DFT results

Task: estimate the r²SCAN+rVV10 result for In3As2P (Imm2).
Answer: formation energy -0.35 eV/atom

Q: What does r²SCAN+rVV10 give for Ti$_{2}$NbTe$_{6}$ (P$\bar{3}$1m)?
A: The formation energy is -0.71 eV/atom.

Q: What does HSE06+D3 give for silicon(IV) selenide (Ibam)?
A: The formation energy is -0.48 eV/atom.
Experimentally, it has a formation enthalpy of -180 kJ/mol (298 K, thermochemical tables).

Task: estimate the PBEsol result for PtGeTe (Pca2$_{1}$).
Answer: formation energy -0.49 eV/atom

Task: estimate the r²SCAN+U result for CrTiNbO6 (P-421m).
Answer: formation energy -2.93 eV/atom

Q: What does optB86b-vdW give for Pb$_{8}$S$_{11}$ (C2)?
A: The formation energy is -0.48 eV/atom.

Q: What does r²SCAN+rVV10 give for BeB$_{23}$As$_{23}$Te (P3m1)?
A: The formation energy is -0.08 eV/atom.

Task: estimate the r²SCAN result for La$_{4}$Rh$_{3}$ (I$\bar{4}$3d).
Answer: formation energy -0.74 eV/atom

Q: What does r²SCAN+U give for ScMo$_{3}$O$_{7}$(OH) (P6$_{3}$mc)?
A: The formation energy is -2.15 eV/atom.

Q: What does r²SCAN give for Sc$_{3}$Hf$_{2}$WOs$_{6}$ (P$\bar{3}$m1)?
A: The formation energy is -0.54 eV/atom.

Q: What does r²SCAN give for LuScSbTe (Pmma)?
A: The formation energy is -1.28 eV/atom.

Q: What does rev-vdW-DF2 give for Bi$_{2}$PTe$_{3}$IBr$_{2}$ (Cm)?
A: The formation energy is -0.31 eV/atom.

Task: estimate the r²SCAN result for Ca$_{2}$MgMoH$_{6}$ (Fm$\bar{3}$m).
Answer: formation energy -0.38 eV/atom

Task: estimate the r²SCAN+U result for iron sesquioxide (C2/m).
Answer: formation energy -1.66 eV/atom
Experiment gives Fe2O3 (R-3c) a formation enthalpy of -825 kJ/mol, or -1.71 eV/atom (dehydrated at 400 C).

Task: estimate the r²SCAN+rVV10 result for LiBaBiTe (P4/nmm).
Answer: formation energy -1.29 eV/atom

Task: estimate the r²SCAN+rVV10 result for NaNbS$_{2}$ (P6$_{3}$/mmc).
Answer: formation energy -1.45 eV/atom